crystal; symmetry; system; theory; remark; result; lab value
rhombohedral Al₂As₂Ga₃N₃; R3m; Sn_As defect (next to 4 Ga), 12.5% Sn; DFT-r2SCAN; -; "lattice constant a 3.454 Å; lattice constant c 44.44 Å; mean distance from the doped site to its 4 nearest neighbours 2.509 Å; change in volume per atom 0.940 %"; -
hexagonal intermetallic La₃RhPt₂In₃; P-62m; -; DFT-r2SCAN; -; "lattice constant a 7.783 Å; lattice constant c 4.087 Å; density 9.713 g/cm³; mean distance to the nearest neighbour 2.942 Å; shortest distance between two atoms 2.779 Å"; -
rhombohedral intermetallic FeCo₄Ni₃; R3m; -; DFT-PBEsol; -; "lattice constant a 2.450 Å; lattice constant c 48.40 Å; density 9.259 g/cm³; mean distance to the nearest neighbour 2.444 Å; shortest distance between two atoms 2.424 Å"; -
rhombohedral CaO₈P₂Sr₂; R-3m; As_P defect, 1 in 8; DFT-r2SCAN; -; "lattice constant a 5.374 Å; lattice constant c 19.55 Å; mean distance from the doped site to its 4 nearest neighbours 1.680 Å; change in volume per atom 1.154 %"; -
W2Fe3Al2; R3m; -; DFT-r2SCAN; -; "lattice constant a 4.051 Å; lattice constant c 19.64 Å"; -
L12 InNi₃; -; -; DFT-PBEsol; -; "lattice constant a 3.683 Å; density 9.669 g/cm³; mean distance to the nearest neighbour 2.604 Å; shortest distance between two atoms 2.604 Å"; a = 3.75 Å (powder)
TiNbCo8Cu2; Cm; Zn substituting for Cu (next to 12 Co, 3 Cu and 1 Nb), 1 in 6; DFT-r2SCAN; doubtful; "lattice constant a 8.134 Å; lattice constant b 4.700 Å; lattice constant c 8.152 Å; mean distance from the doped site to its 16 nearest neighbours 2.772 Å; change in volume per atom 0.370 %"; -
tetragonal intermetallic VMo₇; P4/mmm; Cr_V defect, 1 in 4; DFT-r2SCAN; -; "lattice constant a 4.421 Å; lattice constant c 6.254 Å; mean distance from the doped site to its 8 nearest neighbours 2.685 Å; change in volume per atom -0.244 %"; -
rhombohedral calcium titanium antimonide CaTiSb₂; R3m; Ag_Ca defect, 1 in 7; DFT-r2SCAN; -; "lattice constant a 4.075 Å; lattice constant c 22.04 Å; mean distance from the doped site to its 6 nearest neighbours 3.108 Å; change in volume per atom -1.223 %"; -
hexagonal lithium antimonide Li₂Sb; P-62c; Ge_Sb defect (11-fold site), 1 in 12; DFT-r2SCAN; -; "lattice constant a 7.912 Å; lattice constant c 6.518 Å; mean distance from the doped site to its 11 nearest neighbours 2.832 Å; change in volume per atom -1.552 %"; -
tetragonal hafnium vanadium oxide HfVO₄; I4₁md; -; DFT-r2SCAN; -; "lattice constant a 6.623 Å; lattice constant c 6.081 Å; density 7.307 g/cm³; mean distance to the nearest neighbour 1.938 Å; mean distance from V to its 6 nearest neighbours 1.949 Å"; -
Y2HfP3; C2/m; -; DFT-r2SCAN; -; "lattice constant a 6.725 Å; lattice constant b 3.883 Å; lattice constant c 9.593 Å; density 5.955 g/cm³; mean distance to the nearest neighbour 2.726 Å; mean distance from P to its 6 nearest neighbours 2.755 Å"; -